First-principles data

Compound  Symmetry  Theory  Volume [A^3/atom]  lab value
cubic Pd3TlH  Pm-3m  r²SCAN+rVV10  13  -
tetragonal CuHg2AlTe4  I-42m  r²SCAN+rVV10  31  -
monoclinic InTiSBr5  P2/m  r²SCAN+rVV10  29  -
hexagonal HfTe2  P63mc  r²SCAN+D4  32  -
rock-salt ZnO  -  r2SCAN meta-GGA  10  ZnO (P63mc): volume 11.90 Å³/atom (293 K, diffraction)
monoclinic Lu2Cu5Zn2S8  Pm  GGA-PBEsol  18  -
orthorhombic GeS  -  r²SCAN+rVV10  21  volume 20.48 Å³/atom (diffraction)
LiAlO2  P-3m1  r2SCAN meta-GGA  8  LiAlO2 (P41212): volume 10.43 Å³/atom (345 K, diffraction)